Within PET-OMat-S (machine-learned potential), MnCo3 in Pm-3m is found to have a volume per atom of 10 Å3/atom.

Within PET-OMAD-S (machine-learned potential), NbSiC2 in P3m1 (P3m1 order with 38% unlike pairs) is found to have a volume per atom of 12 Å3/atom.

Within DFT (r2SCAN), GeTiO4 in P312 is found to have a volume per atom of 21 Å3/atom.

Cd2SSe in P3m1 (P3m1 order with 50% unlike pairs) was studied in Stillinger-Weber (force field), where its volume per atom equals 26 Å3/atom.

Ba in Fm-3m was studied in revTPSS, where its volume per atom equals 62 Å3/atom. In experiments on Ba (Im-3m), the volume is 62.50 Å³/atom (5 K, diffraction).

Within PET-OMat-S (machine-learned potential), HgZnTe2 in P-4m2 (uniaxial strain ε = -1.5% along [001]) is found to have a volume per atom of 33 Å3/atom.

zinc-blende CuBr (uniaxial strain ε = -1% along [111]) was studied in DFT-PBEsol, where its volume per atom equals 22 Å3/atom. Experimentally, unstrained CuBr (F-43m) has a volume of 23.03 Å³/atom (diffraction).

Ca3AsCl3 in Pm-3m was studied in DFT (r2SCAN), where its volume per atom equals 27 Å3/atom.